DFT results

Fe₂KRb₂S₄ [Cmcm] / r2SCAN / max. atomic moment: 3.39 μB / volume magnetization μ0M: 0.00 T / energy change from FM to the most stable non-FM ordering: -160 meV per magnetic atom
NbBr4 [C2/m] / PBE / calculated density: 3.72 g cm⁻³ / E_hull (compound itself excluded from the hull): -10 meV atom⁻¹ / E_coh: 3.42 eV atom⁻¹ [experiment: NbBr4 (orthorhombic): density = 4.86 g/cm³ (X-ray density)]
W₂Mn₃Cl₁₂ [P31m], element: W / r2SCAN+U (U by linear response) / Eg (r2SCAN with its own linear-response U, no V): 3.24 eV
BiPbLa₄ [I4mm] / r2SCAN / magnetic moment per atom: 0.46 Bohr magnetons per atom
BiYLi₂I₆ [P2₁/m] / r2SCAN+D4 / calculated density: 4.57 g cm⁻³
NaBeN [P63/mmc] / r2SCAN / magnetic moment per atom: 0.00 Bohr magnetons per atom
La₃GeN [P4/mmm] / r2SCAN / max. atomic moment: 0.27 μB / volume magnetization μ0M: 0.16 T / absolute spin polarisation at the Fermi level: 36 % / energy change from FM to the most stable non-FM ordering: 30.3 meV per magnetic atom
Tl2HgF6 [Cmmm] / r2SCAN / K0: 62 GPa
thallium cadmium trichloride [Pnma] / r2SCANh / magnetic moment per atom: 0.00 Bohr magnetons per atom
vanadium diboride [P6₃/mmc] / PBE / K0: 264 GPa [experiment: VB2 (P6/mmm): bulk modulus = 322 GPa]
MnNa₂KH₅ [I4/mcm] / r2SCAN / formation enthalpy: -0.19 eV atom⁻¹
CrSiB [Cmcm] / PBE / shear modulus: 154 GPa / Young's modulus: 380 GPa
ScCaLiF₆ [P3̄1c] / r2SCAN / magnetic moment per atom: 0.00 Bohr magnetons per atom
NbK₂O₃F [I4mm] / r2SCAN+rVV10 / calculated density: 3.74 g cm⁻³ / E_hull (compound itself excluded from the hull): 4 meV atom⁻¹ / E_coh: 5.45 eV atom⁻¹
Pr8Mn7O24 [P-1] / r2SCAN+U (remark: 4f moments left out) / magnetic moment per atom: 0.64 Bohr magnetons per atom
cobalt(II) arsenate hydroxide [Pnnm] / r2SCAN+U / calculated density: 4.20 g cm⁻³ / E_hull (compound itself excluded from the hull): -18 meV atom⁻¹
Au₄Dy₃Si₄ [Immm] / r2SCAN / V/N: 18.9 Å^3/atom
Fe₁₁CaO₁₆ [C222] / r2SCAN+U / magnetic moment per atom: 1.00 Bohr magnetons per atom
ZrMg₂Br₆ [P3m1] / HSE06 / calculated min. direct gap: 1.75 eV
CaPb6Ti7O21 [P4mm] / r2SCAN+rVV10 / K0: 98 GPa
CoMnGe [P4/nmm] / PBE / magnetic moment per atom: 0.00 Bohr magnetons per atom [experiment: CoMnGe (orthorhombic TiNiSi-type, Pnma): saturation moment per atom = 1.287 μB (literature measurement)]
ordered TlSe₀.₅S₀.₅ [Fmmm] / a fit to the RPA's screening (on r2SCAN's bands) / screening parameter μ: 1.20 Å⁻¹
Gd6ReC3 [C2/m] / r2SCAN / calculated VBM–CBM gap: 0.00 eV
ordered Ta₁.₅Nb₀.₅S [P4mm] / r2SCAN+rVV10 / V/N: 16.9 Å^3/atom
HgLu₃N [Pm3̄m] / r2SCAN / shear modulus: 85.8 GPa / Young's modulus: 204 GPa
Ti₂Cl₅ [Cm] / r2SCAN+U+rVV10 (remark: the magnetic order is undecided) / max. atomic moment: 1.41 μB / volume magnetization μ0M: 0.21 T / energy change from FM to the most stable non-FM ordering: 0.0 meV per magnetic atom
B6P2O11 [C2] / PBE / calculated density: 1.22 g cm⁻³ / E_hull (compound itself excluded from the hull): 89 meV atom⁻¹ / E_coh: 6.25 eV atom⁻¹
Ba2Co2As2Cl [I4/mmm] / r2SCAN+rVV10 (remark: the magnetic order is undecided) / max. atomic moment: 1.11 μB / volume magnetization μ0M: 0.00 T / absolute spin polarisation at the Fermi level: 0.0 % / energy change from FM to the most stable non-FM ordering: -4 meV per magnetic atom
WTi₂N₃ [P6̄2m] / r2SCAN / calculated density: 9.09 g cm⁻³ / E_coh: 6.59 eV atom⁻¹ / total DOS at the Fermi energy: 0.51 per eV per atom
Bi₂Se₂S [Pnma] / HSE06 / calculated min. direct gap: 1.68 eV
PtPdThGe₂ [P4/nmm] / PBE / calculated density: 11.66 g cm⁻³ / E_hull (compound itself excluded from the hull): -26 meV atom⁻¹ / E_coh: 5.49 eV atom⁻¹ / total DOS at the Fermi energy: 0.42 per eV per atom
Lu₂CaBaO₅ [Cmcm] / r2SCAN with spin-orbit coupling / r2SCAN spin splitting at the valence band maximum: 0.000 meV / Rashba parameter at the VBM (r2SCAN): 0.00 eV Å / spin splitting at the bottom of the conduction band with the r2SCAN meta-GGA: 0.000 meV / Rashba parameter at the conduction band minimum (r2SCAN): 0.00 eV Å / valence-band-edge valley splitting calculated with r²SCAN: 0.000 meV